- tetragonal Al₅Mn₂Nb in #139: DFT-r2SCAN site moments (Nb) -0.16 μB, site moments (Mn) 2.67 μB
- tetragonal IrBa₂O₄ in #123: DFT-r2SCAN largest spin moment within a sphere 1.16 μB [expt.: IrBa2O4 (I4/mmm): ordered moment = 0.34 μB (for Ir, muon spin rotation)]
- tetragonal IrTiLa in #129: DFT-r2SCAN plasma frequency 4.31 eV, rms Fermi velocity 3.51 ×10⁵ m/s, resistivity times mean free path 10.0 ×10⁻¹⁶ Ω m², lowest plasma frequency 4.10 eV, highest plasma frequency 4.69 eV, resistivity times mean free path along best axis 8.56 ×10⁻¹⁶ Ω m²
- triclinic V₅Li₆O₁₂ in #1: DFT-HSE06 calculated band gap 1.3 eV
- monoclinic LaRbCs₂Cl₆ in #12: r²SCAN+rVV10 distance to the next valence band 0.00 eV
- Fe3Pd2Pt2 in C2/m: DFT-r2SCAN energy of formation -0.2 eV per atom
- orthorhombic Mg₂Sr₃Ba₃ in #71: DFT-r2SCAN bulk modulus 13 GPa
- monoclinic PuTe₂O₆ in #14: r²SCAN+U electrons per atom (filled shells, Pu 6d) 1.4, band centre from the valence band top (filled shells, Pu 6d) -3.65 eV, electrons per atom (filled shells, Pu 5f) 4.7, band centre from the valence band top (filled shells, Pu 5f) -1.58 eV, electrons per atom (filled shells, Te 5s) 1.3, band centre from the valence band top (filled shells, Te 5s) -8.11 eV